Calculations on TiVO4 (Cm) (+2.4% biaxial strain in the (010) plane, other dimensions held) with PBE yield a maximum atom-resolved spin moment of 0.732 Bohr magnetons and a mean in-plane stress σ∥ (positive = tensile) of 8.025 GPa.
When unstrained SbInNi2O6 (trigonal corundum-related Ni3TeO6 type, R3) is measured, the ordered moment is 1.89 μB (for Ni, 1.7 K, neutron powder diffraction). With PBEsol, we obtain for SbInNi2O6 (R3) (+1% biaxial strain in the (0001) plane) a maximum atom-resolved spin moment of 1.386 Bohr magnetons, a strain energy of 1.785 meV atom⁻¹ and a mean in-plane stress σ∥ (positive = tensile) of 2.809 GPa.
Calculations on CoBi2O6 (P1) with r2SCAN yield a maximum atom-resolved spin moment of 2.810 Bohr magnetons.
With PBE, we obtain for ScBiMn2O6 (R3) (+2.4% uniaxial strain along [0001]) a maximum atom-resolved spin moment of 3.516 Bohr magnetons.
Calculations on Cu2FeSnS4 (Fmm2) (+3% biaxial strain in the (001) plane) with PBE yield a maximum atom-resolved spin moment of 3.142 Bohr magnetons, a strain energy of 8.489 meV atom⁻¹ and a mean in-plane stress σ∥ (positive = tensile) of 2.293 GPa.
When BiFeO3 (R3c) is measured, the ordered moment is 3.9 μB (for Fe, give or take 0.2, including the spin that spreads onto neighbouring oxygen, at 5 K, by inelastic neutron scattering, on a single crystal). Calculations on tetragonal bismuth ferrite with PW91 yield a maximum atom-resolved spin moment of 3.668 Bohr magnetons.
With PBE+U, we obtain for EuPt2B2 (C2/c) a maximum atom-resolved spin moment of 6.680 Bohr magnetons.
With HSE06, we obtain for Na2V2O3S3 (R3) (on the lattice of Na2Ta2O3S3) a maximum atom-resolved spin moment of 1.447 Bohr magnetons.
With PBE, we obtain for MgCuZn4O6 (P3m1) a maximum atom-resolved spin moment of 0.306 Bohr magnetons.
Calculations on an isolated sheet of Re3Se5S with HSE03 yield a maximum atom-resolved spin moment of 0.938 Bohr magnetons.
With PBE+U, we obtain for CdNi2Nb2O9 (Cmc21) a maximum atom-resolved spin moment of 1.530 Bohr magnetons.
With LAK, we obtain for ordered MnS0.5Se0.5 (P-6m2) (+2% uniaxial strain along [1-100], other dimensions held) a maximum atom-resolved spin moment of 4.173 Bohr magnetons.
With r2SCAN, we obtain for K4Ni2O5 (P21/c) a maximum atom-resolved spin moment of 1.740 Bohr magnetons.
Calculations on Ni6TlIn3 (P63/mmc) with PBE yield a maximum atom-resolved spin moment of 0.000 Bohr magnetons.
Calculations on CoZn3O4 (Pm) with PBEsol+U yield a maximum atom-resolved spin moment of 2.715 Bohr magnetons.
In the lab, unstrained VMoO5 (P4/n) shows an ordered moment of 0.41 μB (for V, 2 K, neutron powder diffraction). Calculations on vanadyl molybdate (VMoO5) (P4/n) (+1.2% shear strain between [001] and [110]) with r2SCAN yield a maximum atom-resolved spin moment of 0.967 Bohr magnetons, a strain energy of 0.184 meV atom⁻¹ and a shear stress τ of 0.334 GPa.
As measured, unstrained CuAlCr4S8 (F-43m) has an ordered moment of 2.2 μB (for Cr, 2 K, powder neutron diffraction). With PBEsol, we obtain for CuAlCr4S8 (F-43m) (+1% biaxial strain in the (111) plane) a maximum atom-resolved spin moment of 2.854 Bohr magnetons, a strain energy of 1.676 meV atom⁻¹ and a mean in-plane stress σ∥ (positive = tensile) of 1.742 GPa.
With PW91, we obtain for TiNiGe (F-43m) (on the lattice of TiNiSn) a maximum atom-resolved spin moment of 0.000 Bohr magnetons.
Calculations on PbBVO5 (P31) with r2SCAN yield a maximum atom-resolved spin moment of 0.000 Bohr magnetons.
With r2SCAN, we obtain for SnCoVO4 (Imma) a maximum atom-resolved spin moment of 2.520 Bohr magnetons.
Calculations on a sheet of CdMnCl4 (-1% uniaxial strain in its plane, at right angles to a shortest lattice vector) with HSE06 yield a maximum atom-resolved spin moment of 4.569 Bohr magnetons.
Calculations on Eu2CaO3 (C2/c) with PBE+U yield a maximum atom-resolved spin moment of 6.720 Bohr magnetons.
In experiments on AgCrS2 (R3m), the ordered moment is 2.66 μB (for Cr, at 1.5 K, by neutron diffraction, on a powder). Calculations on silver chromium disulfide (AgCrS2) (R3m) (-0.75% uniaxial strain along [1-100]) with PBE yield a maximum atom-resolved spin moment of 3.211 Bohr magnetons.
With r2SCAN, we obtain for LuMn4B3O10 (Cm) a maximum atom-resolved spin moment of 4.580 Bohr magnetons.
Experimentally, LaCrO3 (Pnma) has an ordered moment of 2.8 μB (powder, for Cr, neutron diffraction). Calculations on cubic lanthanum chromite with LAK (remark: not the ground state) yield a maximum atom-resolved spin moment of 2.742 Bohr magnetons.
Calculations on Sr3WV2O9 (P63/mmc) with r2SCAN yield a maximum atom-resolved spin moment of 1.680 Bohr magnetons.
With r2SCAN, we obtain for ordered Cs0.5K3.5FeO3 (C2/m) a maximum atom-resolved spin moment of 3.530 Bohr magnetons.
Calculations on LiVF3 (R-3) (-4.5% biaxial strain in the (0001) plane, other dimensions held) with PBEsol yield a maximum atom-resolved spin moment of 1.631 Bohr magnetons and a mean in-plane stress σ∥ (positive = tensile) of -7.232 GPa.
When unstrained NaFeF3 (Pnma) is measured, the ordered moment is 4.242 μB (for Fe, powder neutron diffraction). Calculations on sodium iron trifluoride (NaFeF3) (Cmcm) (+1.5% biaxial strain in the (010) plane, other dimensions held) with PBE yield a maximum atom-resolved spin moment of 3.566 Bohr magnetons.
Calculations on Cs2NaFeF6 (Fm-3m) with LDA+U yield a maximum atom-resolved spin moment of 4.239 Bohr magnetons.
With PBE, we obtain for Ta2Nb4Mn6Ni (R-3m) a maximum atom-resolved spin moment of 0.000 Bohr magnetons.
With LDA, we obtain for Ca3Mn2O7 (Cmcm) (-2.4% biaxial strain in the (001) plane) a maximum atom-resolved spin moment of 2.745 Bohr magnetons.